Calculated properties

We ran PBEsol on trigonal RaCd2P2 (P-3m1) and found that its energy of formation is -0.5 eV/atom. We ran PBEsol on tetragonal CuIn3N2S2 (P-4m2) (remark: without LO-TO splitting) and found that its top optical phonon is 501 cm-1. When Sn2Te3 (R-3m) is calculated with optB88-vdW, the density of states within about 0.2 eV of the Fermi level is 0.575 states/eV per atom. We ran PBEsol on CaZnSi (C2/m) and found that its phonon-limited resistivity at 300 K is 38 μΩ cm. We ran PET-OMat-S (machine-learned potential) on BeSe2 (Pa-3) and found that its volume is 18 Å³/atom. When cubic MnFeGa2 (Fm-3m) (on the lattice of MnFeAl2) is calculated with WC, the density of states within about 0.2 eV of the Fermi level is 1.127 states/eV per atom, the mean Fermi velocity is 1.954 10⁵ m/s, the spin polarisation near the Fermi level is -60.71 % and the largest spin moment on one atom is 2.421 μB. We ran PBEsol on tetragonal SrLaYAg (P4mm) (on the lattice of CaLaYAg) and found that its density of states within about 0.2 eV of the Fermi level is 1.063 states/eV per atom, its Drude plasma energy (mean over directions) is 3.151 eV, its Drude plasma energy (in the basal plane) is 3.156 eV, its Drude plasma energy (along c) is 3.140 eV, its resistivity times mean free path, ρλ (mean over directions) is 18.90 10⁻¹⁶ Ω m² and its resistivity times mean free path, ρλ (in the basal plane) is 18.39 10⁻¹⁶ Ω m². When monoclinic MoAs2 (C2/m) (+4.5% uniaxial strain along [001]) is calculated with PBEsol (remark: without LO-TO splitting), the top optical phonon is 307 cm-1. We ran r²SCAN on tetragonal B5N4As (I-4) and found that its bulk modulus is 293 GPa. When Ca2Ga3Ge (Cm) is calculated with PET-OMAD-S (machine-learned potential), the shear modulus (Hill average) is 24.16 GPa, the Young's modulus (Hill average) is 62.79 GPa, the Poisson's ratio (Hill average) is 0.300, the longitudinal speed of sound in a polycrystal is 4.168 km/s, the transverse speed of sound in a polycrystal is 2.229 km/s and the elastic Debye temperature is 270.4 K. We ran revPBE0 on MgCuP (P4/nmm) and found that its theoretical smallest direct gap is 1.988 eV. When trigonal MoVS2Se2 (P3m1) (at 3 GPa) is calculated with HSE12s, the largest spin moment on one atom is 1.181 μB. We ran vdW-DF-cx on trigonal PbHgSnS3 (P3m1) (remark: doubtful: the gap is so narrow that the bands may be crossed or inverted) and found that its theoretical smallest direct gap is 0.482 eV. We ran HSE06 on tetragonal ordered BeS0.5Te0.5 (I-42d) (+2.4% biaxial strain in the (001) plane) and found that its theoretical band gap is 2.7 eV. When trigonal NbMoSSe3 (P3m1) is calculated with r2SCAN+D3(BJ), the volume is 21 Å³/atom. When orthorhombic Sr2BeSb2 (Cmc2_1) is calculated with r²SCAN, the density of states within about 0.2 eV of the Fermi level is 0.058 states/eV per atom. We ran r²SCAN on nine-layer rhombohedral BaRuO3 (-1.2% uniaxial strain along [11-20]) and found that its energy relative to the unstrained cell is 0.953 meV/atom and its uniaxial stress, positive in tension is -1.844 GPa. We ran rSCAN on lithium niobate-type MgTiO3 and found that its volume is 10 Å³/atom. When MgTiO3 (R-3) is measured, the volume is 10.26 Å³/atom (diffraction). When orthorhombic ordered GaP0.8Sb0.2 (Imm2) is calculated with HSE06, the theoretical band gap is 1.4 eV. When cubic TaCo (Pm-3m) is calculated with HSE06 (remark: not the ground state), the theoretical band gap is 0.0 eV. We ran optPBE-vdW on orthorhombic TaAgAl (Imma) and found that its theoretical band gap is 0.0 eV. We ran HSE06 on tetragonal Cs3AgAuCl2Br3 (I4mm) and found that its mean electron mass is 0.41 m_e. When rhombohedral Sn2Ge2SeTe3 (R3m) is calculated with optB88-vdW, the theoretical band gap is 0.5 eV. We ran PBEsol on tetragonal La3Au (P4/mmm) (remark: without LO-TO splitting) and found that its top optical phonon is 102 cm-1. We ran PET-OMAD-S (machine-learned potential) on trigonal Sc3N2 (P-3m1) and found that its energy of formation is -1.7 eV/atom. When monoclinic AgAlSiTe2Se2 (C2) is calculated with r2SCAN+D4 (remark: doubtful), the hole mass (harmonic mean over directions) is 0.830 m_e. When trigonal ordered AlSe0.5S0.5 (P3m1) (on the lattice of Ga2SeS) is calculated with MACE-MPA-0+D3(BJ) (machine-learned potential) (remark: without LO-TO splitting), the top optical phonon is 418 cm-1. When LaYMn2Ru2P4 (C222) is calculated with LDA, the theoretical band gap is 0.0 eV. When tetragonal Na2Li2SSe (P4mm) is calculated with DD-RSH-CAM, the theoretical smallest direct gap is 4.505 eV. We ran HISS on monoclinic Ti5Al2 (C2/m) (at 6 GPa) and found that its theoretical band gap is 0.0 eV. When cubic perovskite NaTaO3 is calculated with SCAN+rVV10, the theoretical smallest direct gap is 3.488 eV. Experiment gives NaTaO3 (orthorhombic perovskite, Pnma) a band gap of 4.0 eV. We ran HSE12s on trigonal AlSiCN (P3m1) and found that its theoretical band gap is 4.5 eV.